Calculated properties

We ran HSE on ScInAlN3 (P-3m1) and found that its computed E_gap is 2.1 eV.
When unstrained SiO2 (Fd-3m) is measured, the volume is 15.04 Å³/atom (diffraction). When SiO2 (Fd-3m) (+1.2% uniaxial strain along [001]) is calculated with non-SCC DFTB (tight binding), the atomic volume is 16 Å³/atom.
When ordered Na₀.₅Li₀.₅O₄Cl (Amm2, #38) (+1.2% biaxial strain in the (100) plane) is calculated with GGA-PBE, the atomic volume is 14 Å³/atom.
When Ga₃Fe (P4₂/mnm, #136) is calculated with DFT-LDA (remark: doubtful), the effective mass of electrons is 1.01 m_0.
We ran SevenNet-0 (machine-learned potential) on ordered Ta₀.₅Nb₀.₅V₂ (F-43m, #216) and found that its lowest zone-center optical phonon frequency (negative if imaginary) is 79.26 cm⁻¹.
When ordered Ba₀.₅Sr₀.₅ZrO₃ (P4/mmm, #123) (at 6 GPa) is calculated with HSE06@PBE, the computed smallest direct gap is 5.474 eV.
We ran r²SCAN on InBNSb (P3m1, #156) (+0.75% biaxial strain in the (11-20) plane) and found that its N(EF) is 0.138 states/eV per atom.
When ordered Cd₀.₂Zn₀.₈S (I-4m2, #119) is calculated with GGA-PBEsol, the effective mass of electrons is 0.15 m_0.
We ran SevenNet-0 (machine-learned potential) on NiPtFe₂ (Pmmm, #47) and found that its atomic volume is 12 Å³/atom.
We ran DFT-LDA on ordered WS₀.₂₅Se₁.₇₅ (Pm, #6) (+2.4% shear strain between [010] and [001]) and found that its mh* (harmonic average over directions) is 0.823 m_0.
When NbTaN (Cm, #8) (-0.8% uniaxial strain along [100]) is calculated with r²SCAN, the atomic volume is 13 Å³/atom.
When HfAl₂CaO₆ (Imm2, #44) (on the lattice of SrAl2HfO6) is calculated with HSE06@PBE, the computed smallest direct gap is 5.945 eV.
We ran PBE+D3(BJ) on NbMoSn2S8 (Pmm2) (+2.25% biaxial strain in the (010) plane, other dimensions held) and found that its mean nearest-neighbour distance is 2.482 angstrom, its shortest center-to-vertex distance in the Nb coordination polyhedron is 2.474 angstrom and its longest Nb bond length in the first coordination shell is 2.490 angstrom.
When MgHgSeTe (R3m) is calculated with GGA-PBE, the atomic volume is 32 Å³/atom.
We ran PBE+D3(BJ) on WSTe (P-6m2, #187) and found that its formation energy is -0.5 eV per atom.
We ran GGA-PBEsol on ordered Hf₀.₅Ti₀.₅NbO₄ (Cmm2, #35) (+4.5% biaxial strain in the (010) plane, other dimensions held) and found that its magnetic moment per atom is 0.2 μB/atom.
We ran GGA-PBE on V₂Nb₄Si₅ (Ibam, #72) and found that its formation energy is -0.6 eV per atom.
We ran rev-vdW-DF2 on CdPbS₂ (P-6m2, #187) and found that its atomic volume is 31 Å³/atom.
When rocksalt GdS (+1.5% biaxial strain in the (11-20) plane) is calculated with GGA-PBEsol, the density of states within about 0.4 eV of the Fermi energy is 0.915 states/eV per atom, the largest single-site spin moment (m_max) is 6.721 μB, the energy relative to the unstrained structure is 4.967 meV per atom and the average of the two in-plane principal stresses (tension taken as positive) is 2.488 GPa.
In experiments on unstrained BC2N (phase not stated), the band gap is 2.0 eV. When BC2N (Pmm2) (+4.5% uniaxial strain along [010]) is calculated with GW (G0W0@PBE), the computed E_gap is 2.6 eV.
When PdCuNa₄F₈ (P-1, #2) is calculated with r²SCAN+rVV10, the magnetic moment per atom is 0.1 μB/atom.
We ran B3LYP on PtK₂Br₄ (P4/mmm, #123) (+2.4% biaxial strain in the (001) plane, other dimensions held) and found that its computed E_gap is 3.1 eV.
When Sr2HfGeO6 (Fm-3m) is calculated with DFT-LDA, the one-third of the trace of the high-frequency dielectric tensor is 4.338, the mean long-wavelength refractive index is 2.083 and the refractive index difference ne − no is 0.000.
When NiO (P42/mmc) (-1% uniaxial strain along [100]) is calculated with SevenNet-l3i5 (machine-learned potential), the lowest zone-center optical phonon frequency (negative if imaginary) is 102.3 cm⁻¹.
We ran GGA-PBEsol on a sheet of GeS (remark: doubtful) and found that its unit-cell edge length b is 4.025 angstrom.
We ran GGA-PBEsol on VN (P-6m2, #187) (on the lattice of WN) (remark: doubtful) and found that its density of states within about 0.2 eV of the Fermi energy is 0.137 states/eV per atom.
When Pb3ZrTi2O9 (Pmm2) (+3% biaxial strain in the (010) plane) is calculated with HSE, the computed E_gap is 3.5 eV.
When PbTlPt₅ (P4/mmm, #123) is calculated with GGA-PBE, the density of states within about 0.2 eV of the Fermi energy is 0.453 states/eV per atom.
We ran PBE+U on Co₆K₂O₇ (Pnnm, #58) and found that its formation energy is -1.3 eV per atom.
We ran GGA-PBEsol on CuLiO₂ (P3m1, #156) (+3.6% shear strain between [11-20] and [0001]) and found that its density of states within about 0.2 eV of the Fermi energy is 1.109 states/eV per atom and its mean Fermi speed is 1.272 10⁵ m/s.
When MoN (P63mc) is measured, the volume is 10.01 Å³/atom (diffraction). When δ3-MoN is calculated with r²SCAN, the atomic volume is 10 Å³/atom.
We ran r²SCAN on In5P3Bi2 (I-4m2) (remark: without LO-TO splitting) and found that its top zone-centre optical mode is 294 cm⁻¹.